DFT results

DFT (PBEsol) run on VW in I4_1/amd, (001) biaxial strain, ε = -3% finished: volume = 14.0 Å³/atom
HSE06@PBE run on W2TeO9 in Cmmm finished: calculated smallest direct gap = 3.073 eV
DFT (LDA) run on ZrMoTe4 in P-6m2 finished: volume = 25.8 Å³/atom
DFT (PBE) run on Cu3Se2 in P-421m, +2.25% biaxial strain in the (001) plane finished: density of states within about 0.2 eV of the Fermi level = 0.834 states/eV per atom
WC run on rock-salt nickel monoxide (remark: not the ground state) finished: density of states within about 0.2 eV of the Fermi level = 0.670 states/eV per atom, mean Fermi velocity = 3.081 10⁵ m/s, spin polarisation near the Fermi level = -0.19 %, largest spin moment on one atom = 1.358 μB; vs measured: ordered moment = 1.8 μB (for Ni, antiferromagnetic)
PET-OMAD-S (machine-learned potential) run on Sn2ZnSeTe2 in P-3m1 finished: volume = 26.4 Å³/atom
PBEsol+D3(BJ) run on ordered Ga0.25Al0.75P0.75As0.25 in Cm, (001) in-plane biaxial strain of +2%, no out-of-plane cell relaxation finished: calculated smallest direct gap = 1.622 eV
MACE-MPA-0+D3(BJ) (machine-learned potential) run on gallium antimonide, using the InSb cell parameters finished: longitudinal speed of sound in a polycrystal = 3.140 km/s, transverse speed of sound in a polycrystal = 2.122 km/s, elastic Debye temperature = 211.3 K; vs measured: unstrained GaSb (zincblende, F-43m): Debye temperature = 266 K (300 K)
DFT (PBEsol) run on MnFe2Co2 in Imm2 (remark: doubtful) finished: net magnetic moment = 0.66 μB/atom
DFT (PBEsol) run on ordered GaP0.2As0.8 in Cm finished: formation energy = -0.33 eV/atom
PET-OMAD-S+D3(BJ) (machine-learned potential) run on ordered Cd0.75Zn0.25Te0.5Se0.5 in Amm2, [001] axis strained uniaxially by -2.4% finished: volume = 28.4 Å³/atom
DFT (PBEsol) run on ordered Sn0.25Ge0.75Se in Pm finished: volume = 23.1 Å³/atom
DFT (r2SCAN) run on Al7P2As5 in R3m finished: mean electron effective mass = 0.32 m_e
DFT (PBE) run on ordered Cd0.25Zn0.75S0.5Te0.5 in Amm2, ordered, space group Ima2 (remark: doubtful: it includes the strain energy of another functional's geometry) finished: formation energy = -0.55 eV/atom
HSEsol run on KLiTe in P4/nmm, (001) biaxial strain, ε = +1.5% finished: calculated smallest direct gap = 3.245 eV
AM05 run on NbCo in Pm-3m, [111] axis strained uniaxially by +0.5% finished: density of states within about 0.4 eV of the Fermi level = 1.272 states/eV per atom, largest spin moment on one atom = 1.019 μB
DFT (PBEsol) run on L10 NiFe, [100] axis strained uniaxially by +1% finished: volume = 10.8 Å³/atom; vs measured: unstrained NiFe (P4/mmm): volume = 11.49 Å³/atom (diffraction)
DFT (PBEsol) run on Ga5AlP6 in Cm, +1% biaxial strain in the (001) plane finished: hole mass (harmonic mean over directions) = 0.229 m_e, energy relative to the unstrained cell = 2.229 meV/atom, mean in-plane stress, positive in tension = 1.873 GPa
DFT (PBEsol) run on Ta3Ru8Al in R3m finished: volume = 15.0 Å³/atom
DFT (PBEsol) run on ordered CsTlBr0.5Cl2.5 in I4mm, [100] axis strained uniaxially by -3.6% finished: calculated band gap = 0.57 eV
DFT (PBEsol) run on In2Ga3AlN6 in Cm, (100) biaxial strain, ε = -0.75% finished: mean electron effective mass = 0.11 m_e
WC run on FeCoAgPb in F-43m finished: mean Fermi velocity = 2.944 10⁵ m/s, largest spin moment on one atom = 2.863 μB
DFT (PBEsol) run on Pt3Fe in Cmmm, (001) biaxial strain, ε = +3% finished: longest distance from Fe to its first shell of neighbours = 2.798 Å, strain normal to the (001) plane = -2.027 %
rev-vdW-DF2 run on SrIn2SbP in P63mc, +1.5% uniaxial strain along [0001] finished: energy relative to the unstrained cell = 1.359 meV/atom, uniaxial stress, positive in tension = 0.957 GPa